Simulation summary

| Compound | Symmetry | measured | Method | Remark | Result |
|---|---|---|---|---|---|
| Li2VSe2 | I222 | - | PET-OMat-S (machine-learned potential) | - | polycrystalline shear modulus in the Voigt-Reuss-Hill approximation 11.85 GPa; VRH Young's modulus 31.12 GPa; maximum zone-centre phonon frequency ω$_{max}$ of the modelled cell 413.2 cm-1; ΔE relative to the P-4m2 ordered structure (67% unlike pairs) -16.30 meV/atom |
| titanium orthosilicate | F-43m, cubic | - | SevenNet-l3i5 (machine-learned potential) | - | polycrystalline shear modulus in the Voigt-Reuss-Hill approximation 24.25 GPa; VRH Young's modulus 67.55 GPa; elastic tensor component C$_{11}$ 126.2 GPa; elastic tensor component C$_{12}$ 94.51 GPa; elastic tensor component C$_{44}$ 32.29 GPa; VRH Poisson's ratio 0.393 |
| ordered AlP$_{0.5}$As$_{0.5}$ | R3m, rhombohedral | - | PET-MAD-S 1.6 (machine-learned potential) | - | polycrystalline shear modulus in the Voigt-Reuss-Hill approximation 43.36 GPa; VRH Young's modulus 108.5 GPa; elastic tensor component C$_{11}$ 138.9 GPa; elastic tensor component C$_{12}$ 44.15 GPa; elastic tensor component C$_{13}$ 35.13 GPa; elastic tensor component C$_{33}$ 149.1 GPa |
| wurtzite aluminium arsenide | P6$_3$mc, hexagonal | AlAs (F-43m): shear modulus = 44 GPa, Young's modulus = 116 GPa | DFT (LDA) | - | polycrystalline shear modulus in the Voigt-Reuss-Hill approximation 39.79 GPa; VRH Young's modulus 101.5 GPa; elastic tensor component C$_{11}$ 134.3 GPa; elastic tensor component C$_{12}$ 52.82 GPa; elastic tensor component C$_{13}$ 37.84 GPa |
| aluminium nitride | Fm-3m, cubic | AlN (P63mc): shear modulus = 131 GPa, Young's modulus = 310 GPa (ceramic, 99.8% purity) | DFT (LDA) | - | polycrystalline shear modulus in the Voigt-Reuss-Hill approximation 242.8 GPa; VRH Young's modulus 559.1 GPa; elastic tensor component C$_{11}$ 466.8 GPa; elastic tensor component C$_{12}$ 167.8 GPa; elastic tensor component C$_{44}$ 336.0 GPa |
| La$_4$Hf$_3$O$_{12}$ | R-3, rhombohedral | - | MACE-MPA-0 (machine-learned potential) | - | polycrystalline shear modulus in the Voigt-Reuss-Hill approximation 72.62 GPa; VRH Young's modulus 186.9 GPa; elastic tensor component C$_{11}$ 289.9 GPa; elastic tensor component C$_{12}$ 133.3 GPa; elastic tensor component C$_{13}$ 92.24 GPa; elastic tensor component C$_{33}$ 168.7 GPa |
| cubic lead(II) zirconate | - | C11 = 180 GPa (cubic perovskite, single crystal, paraelectric phase, just above Tc, slightly clamped, Brillouin light scattering), C44 = 62.6 GPa (cubic perovskite, single crystal, paraelectric phase, close to the antiferroelectric transition temperature, Brillouin light scattering) | DFT (r2SCAN) | - | polycrystalline shear modulus in the Voigt-Reuss-Hill approximation 85.16 GPa; VRH Young's modulus 219.0 GPa; elastic tensor component C$_{11}$ 323.8 GPa; elastic tensor component C$_{12}$ 94.02 GPa; elastic tensor component C$_{44}$ 69.59 GPa |
| cubic mercury(II) telluride | F-43m, cubic | shear modulus = 14.7 GPa, Young's modulus = 39.4 GPa (290 K, Hill average from single-crystal stiffnesses), C11 = 53.86 GPa (single crystal, 290 K, ultrasonic), C12 = 38.1 GPa (zincblende, 290 K), C44 = 21.1 GPa (zinc blende, 300 K), Poisson's ratio = 0.35 (290 K, Hill average from single-crystal stiffnesses) | DFT (PBE) | doubtful | polycrystalline shear modulus in the Voigt-Reuss-Hill approximation 12.39 GPa; VRH Young's modulus 33.20 GPa; elastic tensor component C$_{11}$ 43.68 GPa; elastic tensor component C$_{12}$ 29.85 GPa; elastic tensor component C$_{44}$ 18.31 GPa; VRH Poisson's ratio 0.339 |
| ordered Nb$_{0.5}$Ta$_{0.5}$Ga$_3$ | C2/m, monoclinic | - | PET-MAD-S 1.6 (machine-learned potential) | - | polycrystalline shear modulus in the Voigt-Reuss-Hill approximation 72.42 GPa; VRH Young's modulus 178.9 GPa |
| Mg$_2$TiGeO$_6$ | R3, rhombohedral | - | rigid-ion Morse (force field) | - | polycrystalline shear modulus in the Voigt-Reuss-Hill approximation 84.63 GPa; VRH Young's modulus 218.7 GPa; elastic tensor component C$_{11}$ 349.7 GPa; elastic tensor component C$_{12}$ 136.4 GPa; elastic tensor component C$_{13}$ 85.57 GPa; elastic tensor component C$_{33}$ 284.2 GPa |
| RbZn2BO3H2 | R32 | - | SevenNet-0 (machine-learned potential) | doubtful: it relaxed to a cell whose proportions differ from the given one's by over 8% | polycrystalline shear modulus in the Voigt-Reuss-Hill approximation 16.40 GPa; VRH Young's modulus 40.10 GPa; elastic tensor component C$_{11}$ 92.42 GPa; elastic tensor component C$_{12}$ 33.32 GPa; elastic tensor component C$_{13}$ 1.78 GPa; elastic tensor component C$_{33}$ 22.05 GPa |
| ErTiC$_4$ | Pmmm, orthorhombic | - | PET-OMat-S (machine-learned potential) | - | polycrystalline shear modulus in the Voigt-Reuss-Hill approximation 110.5 GPa; VRH Young's modulus 275.9 GPa; VRH Poisson's ratio 0.248; longitudinal wave speed c$_L$ in a polycrystal 6.540 km s⁻¹; aggregate shear-wave velocity V$_S$ 3.784 km s⁻¹; Θ$_D$ (elastic) 591.8 K |
| Sc3CoB2C2 | Imm2 | - | PET-OMat-S (machine-learned potential) | - | polycrystalline shear modulus in the Voigt-Reuss-Hill approximation 86.11 GPa; VRH Young's modulus 217.8 GPa |
| cubic rhenium(VI) oxide | - | shear modulus = 110.4 GPa (cubic, 300 K, Hill average from single-crystal elastic constants, ultrasonic pulse), C11 = 570 GPa (ReO3 type, single crystal, 303 K, free vibration resonance), C12 = 7 GPa (ReO3 type, single crystal, 303 K, free vibration resonance), C44 = 68 GPa (ReO3 type, single crystal, 303 K, free vibration resonance), Poisson's ratio = 0.235 (cubic, 293 K, Hill average from single-crystal elastic constants, resonance) | PET-MAD-S 1.6 (machine-learned potential) | - | polycrystalline shear modulus in the Voigt-Reuss-Hill approximation 130.9 GPa; VRH Young's modulus 335.3 GPa; elastic tensor component C$_{11}$ 619.4 GPa; elastic tensor component C$_{12}$ 72.98 GPa; elastic tensor component C$_{44}$ 76.02 GPa; VRH Poisson's ratio 0.281 |
| KAgO | I4/mmm, tetragonal | - | DFT (PBEsol) | - | polycrystalline shear modulus in the Voigt-Reuss-Hill approximation 14.07 GPa; VRH Young's modulus 36.88 GPa; elastic tensor component C$_{11}$ 58.92 GPa; elastic tensor component C$_{12}$ 28.17 GPa; elastic tensor component C$_{13}$ 15.52 GPa |
| InAl2Sb2As | Imm2 | - | DFT (PBEsol) | - | polycrystalline shear modulus in the Voigt-Reuss-Hill approximation 27.93 GPa; VRH Young's modulus 71.53 GPa; direction-averaged hole mass m$_h$ (harmonic mean) 0.120 m₀ |
| LiLu$_4$InS$_8$ | F-43m, cubic | - | PET-OMat-S (machine-learned potential) | - | polycrystalline shear modulus in the Voigt-Reuss-Hill approximation 24.01 GPa; VRH Young's modulus 63.06 GPa; elastic tensor component C$_{11}$ 80.73 GPa; elastic tensor component C$_{12}$ 43.97 GPa; elastic tensor component C$_{44}$ 28.71 GPa |
| BiRuO$_3$ | R3c, rhombohedral | - | CHGNet 0.3.0 (machine-learned potential) | doubtful: it relaxed to a cell whose proportions differ from the given one's by over 8% | polycrystalline shear modulus in the Voigt-Reuss-Hill approximation 23.65 GPa; VRH Young's modulus 66.81 GPa; elastic tensor component C$_{11}$ 187.5 GPa; elastic tensor component C$_{12}$ 149.9 GPa; elastic tensor component C$_{13}$ 101.9 GPa; elastic tensor component C$_{33}$ 125.9 GPa |
| In2ScAlN4 | P3m1 | - | SevenNet-0 (machine-learned potential) | - | polycrystalline shear modulus in the Voigt-Reuss-Hill approximation 52.26 GPa; VRH Young's modulus 139.2 GPa; elastic tensor component C$_{11}$ 214.7 GPa; elastic tensor component C$_{12}$ 105.9 GPa; elastic tensor component C$_{13}$ 95.20 GPa; elastic tensor component C$_{33}$ 222.8 GPa |
| Pb$_2$CuO$_2$Br | R-3m, rhombohedral | - | MACE-MPA-0 (machine-learned potential) | - | polycrystalline shear modulus in the Voigt-Reuss-Hill approximation 12.00 GPa; VRH Young's modulus 33.55 GPa; elastic tensor component C$_{11}$ 64.95 GPa; elastic tensor component C$_{12}$ 40.84 GPa; elastic tensor component C$_{13}$ 49.41 GPa; elastic tensor component C$_{33}$ 102.8 GPa |
| CaZrFe$_4$ | F-43m, cubic | - | MACE-MPA-0 (machine-learned potential) | - | polycrystalline shear modulus in the Voigt-Reuss-Hill approximation 47.78 GPa; VRH Young's modulus 125.3 GPa; elastic tensor component C$_{11}$ 162.3 GPa; elastic tensor component C$_{12}$ 84.51 GPa; elastic tensor component C$_{44}$ 54.83 GPa |
| CaMn$_3$Te$_4$ | P-3m1, trigonal | - | PET-OMat-S (machine-learned potential) | not the ground state | polycrystalline shear modulus in the Voigt-Reuss-Hill approximation 20.51 GPa; VRH Young's modulus 51.99 GPa; elastic tensor component C$_{11}$ 69.19 GPa; elastic tensor component C$_{12}$ 28.06 GPa; elastic tensor component C$_{13}$ 22.98 GPa; elastic tensor component C$_{33}$ 53.03 GPa |
| ordered ZnSi$_{0.5}$Ge$_{0.5}$P$_2$ | Pc, monoclinic | - | MACE-MPA-0 (machine-learned potential) | - | polycrystalline shear modulus in the Voigt-Reuss-Hill approximation 39.88 GPa; VRH Young's modulus 102.8 GPa; VRH Poisson's ratio 0.288; longitudinal wave speed c$_L$ in a polycrystal 6.053 km s⁻¹; aggregate shear-wave velocity V$_S$ 3.300 km s⁻¹; Θ$_D$ (elastic) 402.8 K |
| PtCoAl$_4$ | I422, tetragonal | - | MACE-MPA-0 (machine-learned potential) | - | polycrystalline shear modulus in the Voigt-Reuss-Hill approximation 51.08 GPa; VRH Young's modulus 135.6 GPa; elastic tensor component C$_{11}$ 200.0 GPa; elastic tensor component C$_{12}$ 140.5 GPa; elastic tensor component C$_{13}$ 67.81 GPa; elastic tensor component C$_{33}$ 227.3 GPa |